DFT results

BEEF-vdW gives rhombohedral Ba$_{2}$SrH$_{3}$O$_{3}$Br$_{3}$ (R3, No. 146) (-1% uniaxial strain along [11-20]) an atomic volume of 22.6 Å³/atom.

LDA predicts that cubic Mo$_{6}$AlSn (Pm-3, No. 200) has an atomic volume of 15.3 Å³/atom.

When unstrained Li2O (Fm-3m) is measured, the volume is 8.22 Å³/atom (diffraction). PBEsol+D3(BJ) predicts that antifluorite Li$_{2}$O (-0.5% uniaxial strain along [001]) has an atomic volume of 7.7 Å³/atom.

HSE03 gives cubic HgSn (Pm-3m, No. 221) an atomic volume of 26.0 Å³/atom.